{"compound": "tetragonal Mg5PtRh4", "space_group": "P4/mmm, tetragonal", "method": "DFT-PBEsol", "C33 [GPa]": 191.3, "C44 [GPa]": 84.84, "Voigt-Reuss-Hill Poisson ratio ν_VRH": 0.290, "longitudinal wave velocity of the polycrystalline aggregate [km/s]": 5.108, "polycrystalline transverse sound velocity [km/s]": 2.780, "elastic-constant Debye temperature TD [K]": 376.5}
{"compound": "CoSeS", "space_group": "P213", "system": "(001) surface, 5.6 Å film", "method": "vdW-DF-cx", "electron affinity [eV]": 4.48}
{"compound": "Mo3S2Se4", "system": "As substituting for S (site 2 of 2) in a sheet, 16.7% As", "method": "DFT-HSE06", "remark": "doubtful", "ionization energy [eV]": 5.66}
{"compound": "tetragonal GeNiPd", "space_group": "P4/nmm, tetragonal", "system": "arsenic at the palladium position (AsPd), 1 in 8", "method": "optB88-vdW", "remark": "doubtful: it includes the strain energy of another functional's geometry", "ΔE_sub [eV]": 2.30}
{"compound": "triclinic ordered Mg0.125Cd0.75Hg0.125Te", "space_group": "P1, triclinic", "system": "neutral vacant cadmium site (VCd) (site 1 of 6), 32-atom cell", "method": "DFT-r2SCAN", "average outward breathing displacement of the defect's nearest neighbours [Å]": -0.214, "max. displacement of host atoms [Å]": 0.269}
{"compound": "monoclinic Cr2O7Si2", "space_group": "C2/m, monoclinic", "method": "DFT (LDA)", "remark": "not the ground state", "maximum local spin moment [μ_B]": 2.820}
{"compound": "BaCa4Te3Se2", "space_group": "Cm", "method": "DFT-HSE06", "E_form [eV atom⁻¹]": -1.98}
{"compound": "rhombohedral Cl3Co", "space_group": "R-3, rhombohedral", "method": "rev-vdW-DF2", "calculated direct band gap [eV]": 1.115}
{"compound": "tetragonal AgSb4Sn5", "space_group": "I4/mmm, tetragonal", "system": "(100)-oriented surface, 6.0 Å film", "method": "HISS", "electronic DOS in a window of about ±0.2 eV centered on the Fermi energy [states/eV per atom]": 0.283}
{"compound": "rhombohedral Ir2MgZn6", "space_group": "R-3m, rhombohedral", "system": "(11-20)-oriented surface, 7.3 Å film", "method": "DFT-r2SCAN", "surface formation energy [J/m2]": 1.18}
{"compound": "monoclinic CoO6Pb2Te", "space_group": "C2/m, monoclinic", "method": "B1WC", "calculated largest energy gap near the Fermi level [eV]": 2.638, "calculated highest occupied to lowest unoccupied eigenvalue gap [eV]": 2.638, "maximum local spin moment [μ_B]": 2.703, "experiment": "CoO6Pb2Te (P21/c): ordered moment 2.43 μB (for Co, at 5 K, by neutron diffraction, on a powder)"}
{"compound": "monoclinic ordered Zn0.625Cd0.375S0.25Se0.5Te0.25", "space_group": "Cm, monoclinic", "method": "DFT-HSE06", "E_form [eV atom⁻¹]": -0.73}
{"compound": "In3GaBi4", "space_group": "P-43m", "system": "Al substituting for Ga, 1 in 4", "method": "DFT (LDA)", "remark": "doubtful: it includes the strain energy of another functional's geometry", "ΔE_sub [eV]": 0.14}
{"compound": "orthorhombic ordered Mg0.5Cd0.5Te", "space_group": "Pmc21, orthorhombic", "system": "(110)-oriented surface, 4.0 Å film", "method": "HSE12s", "calculated bandgap [eV]": 3.13}
{"compound": "trigonal C3N5Nb5V3", "space_group": "P3m1, trigonal", "system": "hafnium at the niobium position (Hf_Nb) (site 1 of 5), 20% Hf", "method": "DFT (LDA)", "electronic DOS in a window of about ±0.4 eV centered on the Fermi energy [states/eV per atom]": 0.582}
{"compound": "cubic RuTa3", "space_group": "Pm-3n, cubic", "system": "zirconium at the tantalum position (ZrTa), 1 in 24", "method": "DFT-r2SCAN", "electronic DOS in a window of about ±0.4 eV centered on the Fermi energy [states/eV per atom]": 0.609}